DFT results

- Na4Ag2SbAs (Amm2): HSE06@PBE calculated band gap Eg 1.1 eV
- elpasolite Cs2NaYBr6 (Fm-3m): PBEsol volume per atom 35 Å^3/atom [measured: volume = 36.12 Å³/atom (diffraction)]
- Hf1 O8 Zr3 (No. 121), external pressure of 3 GPa: PBE CBM effective mass 0.79 mₑ
- Hf1 Si4 Ti3 (No. 47): PET-OMAD-S (machine-learned potential) ΔEf -0.6 eV/atom
- C2 Si1 Ti1 (No. 156): GW (G₀W₀@PBE) calculated minimum vertical band gap 1.781 eV
- In6AlSb7 (Cm): PBE+D3 (remark: doubtful: it includes the strain energy of another functional's geometry) ΔEf -0.1 eV/atom
- magnesium germanium nitride (No. 166): PBEsol bulk elastic modulus 200 GPa
- Pd1 Pt4 (No. 166): SCAN density of states within about 0.2 eV of the Fermi energy 1.723 states/eV per atom
- lithium zinc nitride (No. 14): SevenNet-l3i5+D3(BJ) (machine-learned potential) ΘD (elastic) 435.0 K
- Ga5ScN6 (Cm): vdW-DF-C09 ΔEf -1.0 eV/atom
- Se4 Sn1 Ti1, 2D sheet: HSE06 (remark: doubtful: this k-mesh is coarse for a metal) work function 5.7 eV
- As1 Cl1 F4 Sn4 (No. 8), external pressure of 6 GPa: rev-vdW-DF2 volume per atom 18 Å^3/atom